Calculated properties

Li2RhGa intermetallic (F-43m), -2.4% biaxial strain in the (001) plane by GGA-PBEsol -> mean density of states in a window of roughly ±0.2 eV centred on E_F 0.327 states/eV per atom, average electron speed at the Fermi level 7.638 10⁵ m/s, mean biaxial stress (tension positive) -2.103 GPa
BeHg3Se2Te2 (Cmm2) by BEEF-vdW -> average volume per atom 30.7 Å³/atom
2H-SrNiO3, -3% uniaxial strain along [1-100] by r2SCAN meta-GGA (remark: doubtful) -> orientationally averaged effective hole mass (harmonic average) 3.974 mₑ
Ag3TlTiS4 (P-43m) by GGA-PBEsol -> elastic stiffness constant C44 3.55 GPa, ν_H 0.421, v_L (polycrystal) 3.186 km/s, v_t (polycrystal) 1.177 km/s, elastic-constant Debye temperature T_D 136.9 K
NbPd2 (Immm), at 3 GPa by r2SCAN meta-GGA -> cell length a 2.815 angstrom, cell parameter along the b axis 3.912 angstrom, c-axis length 8.371 angstrom, calculated density 11.02 g/cm³, mean NN distance 2.784 angstrom, shortest center-to-vertex distance in the Nb coordination polyhedron 2.784 angstrom
C18H16S2 (P2_1/c), at 1.5 GPa by TASK -> calculated VBM–CBM gap 3.02 eV
lanthanum indium selenide (La5InSe4) (I4/m) by TM -> calculated VBM–CBM gap 0.00 eV
TiCo2Al intermetallic (P4/mmm) by r2SCAN meta-GGA -> formation enthalpy -0.45 eV per atom; vs experiment: TiCo2Al (Fm-3m): formation enthalpy = -220 kJ/mol, or -0.57 eV/atom (powder, 298 K, high-temperature direct synthesis calorimetry)
Pd6CuAl2 intermetallic (Fmmm) by GGA-PBEsol -> formation enthalpy -0.61 eV per atom
Nb2SiC (P63/mmc), on the lattice of Nb2AlC by GGA-PBEsol -> mean density of states in a window of roughly ±0.2 eV centred on E_F 0.536 states/eV per atom
CoCu6Al7 (P2/m) by DFT-LDA (remark: doubtful: it includes the strain energy of another functional's geometry) -> formation enthalpy -0.27 eV per atom
scandium gallium aluminum oxide (ScGaAl2O6) (P-3m1) by GGA-PBEsol -> static relative permittivity 14.6
ScB6As7 (R3) by HSE06 hybrid DFT -> calculated min. direct gap 2.526 eV, orientationally averaged effective hole mass (harmonic average) 0.358 mₑ
silver thallium oxide (Ag2TlO4) (I4_1/a) by MACE-MPA-0 (machine-learned potential) -> elastic stiffness constant C44 27.32 GPa, ν_H 0.360, v_L (polycrystal) 3.978 km/s, v_t (polycrystal) 1.859 km/s, elastic-constant Debye temperature T_D 262.6 K
Pb2NaCuS2F2 (P-4m2) by HSE12 -> calculated VBM–CBM gap 2.45 eV
zinc gadolinium oxide (ZnGd3O) (R-3m) by HSE06 hybrid DFT -> formation enthalpy -1.21 eV per atom